Simulation summary

crystal & symmetry & observed & method & average linear thermal expansion coefficient at 100 K [ppm/°C] & average linear thermal expansion coefficient at 200 K [ppm/°C] & average linear thermal expansion coefficient at 300 K [ppm/°C] & average linear thermal expansion coefficient at 400 K [ppm/°C] & average linear thermal expansion coefficient at 500 K [ppm/°C] & average linear thermal expansion coefficient at 700 K [ppm/°C] \\
\hline
antifluorite Mg2Ge & Fm-3m & linear thermal expansion coefficient 15 10⁻⁶/K (300 K, quoted from Chung et al.) & r2SCAN & 8.4 & 13.4 & 14.9 & 15.4 & 15.7 & 15.9 \\